{"compound": "CsLu3Cu2Te6", "space_group": "C2/m", "method": "r2SCAN+rVV10", "occupied Cu 3d band center relative to the valence band maximum [eV]": -2.54, "occupation n_5s per Te atom": 1.7, "occupied Te 5s band center relative to the valence band maximum [eV]": -11.33, "occupation n_5p per Te atom": 4.6, "occupied Te 5p band center relative to the valence band maximum [eV]": -2.84}
{"compound": "Ni₂MgY₂", "space_group": "Immm, no. 71", "method": "r2SCAN", "average Bader volume of Y [Å3]": 17.5, "average Bader volume of Mg [Å3]": 8.9, "average Bader volume of Ni [Å3]": 27.8}
{"compound": "C₁₃H₁₃NO₃", "space_group": "P1̄, no. 2", "method": "r2SCAN+rVV10", "ΔEf [eV/atom]": -0.24}
{"compound": "Al₂Pt₄ScY", "space_group": "P6̄m2, no. 187", "method": "r2SCAN", "occupation n_4d per Y atom": 2.0, "Y 4d-band center vs. EF (occupied states) [eV]": -2.81, "occupation n_3d per Sc atom": 1.7, "Sc 3d-band center vs. EF (occupied states) [eV]": -2.63, "occupation n_5d per Pt atom": 9.0, "Pt 5d-band center vs. EF (occupied states) [eV]": -3.65}
{"compound": "Co₁₉Nd₅B₆", "space_group": "P6/mmm, no. 191", "method": "r2SCAN", "average volume per atom [Å3/atom]": 12.5, "lab value": "volume = 12.66 Å³/atom (diffraction)"}
{"compound": "ordered CuIn₁.₅Ga₀.₅", "space_group": "P4̄m2, no. 115", "method": "r2SCAN", "remark": "metallic, and in good metals electrons carry most of the heat", "electronic thermal conductivity LσT at room temperature (Wiedemann–Franz) [W m⁻¹ K⁻¹]": 110, "ratio of bulk to shear moduli (K/G)": 2.26, "compressional wave velocity [km s⁻¹]": 3.91, "transverse wave speed cT [km s⁻¹]": 2.07, "average sound velocity [km s⁻¹]": 2.31, "Debye temperature θD [K]": 255, "κph,min [W m⁻¹ K⁻¹]": 0.62}
{"compound": "AlRhFeZr", "space_group": "F4̄3m, no. 216", "method": "r2SCAN", "average Bader volume of Zr [Å3]": 12.3, "average Bader volume of Fe [Å3]": 15.9, "average Bader volume of Rh [Å3]": 22.5, "average Bader volume of Al [Å3]": 8.3}
{"compound": "Ca4Ag2In", "space_group": "P63/mmc", "method": "r2SCAN", "reflectance at 450 nm [%]": 47, "reflectance at 550 nm [%]": 63, "reflectance at 633 nm [%]": 69, "reflectance at 650 nm [%]": 70}